Simulation summary

formula	symmetry	case	theory	remark	result	observed
wurtzite Al0.67Sc0.33N with Ga on 8.33% of the cation sites	-	(0001) film at -3% biaxial strain, one quasi-random Al28Sc16Ga4N48 cell	r2SCAN+rVV10	not checked against measurements	lattice constant a 3.168 Å; lattice constant c 5.190 Å	-
CaAuIn2 intermetallic	Cmcm, no. 63	axes a < c < b	r2SCAN meta-GGA	-	lattice constant a 4.585 Å; lattice constant b 10.845 Å; lattice constant c 7.608 Å	a = 4.564, b = 10.748, c = 7.597 Å (single crystal, single-crystal X-ray diffraction, on the paper's own axes)
wz-GaN:Zn,Ti with 8.33% Zn and 8.33% Ti as percentages of all cation sites	-	(0001)-oriented film at -2% biaxial strain, single Ga40Zn4Ti4N48 special quasirandom structure	r2SCAN+rVV10	not checked against measurements	lattice constant a 3.132 Å; lattice constant c 5.235 Å	-
wz-AlN:Zn,Hf with 8.33% Zn and 8.33% Hf as percentages of all cation sites	-	(0001)-oriented film at +2% biaxial strain, single Al40Zn4Hf4N48 special quasirandom structure	r2SCAN+rVV10	not checked against measurements	lattice constant a 3.225 Å; lattice constant c 4.931 Å	-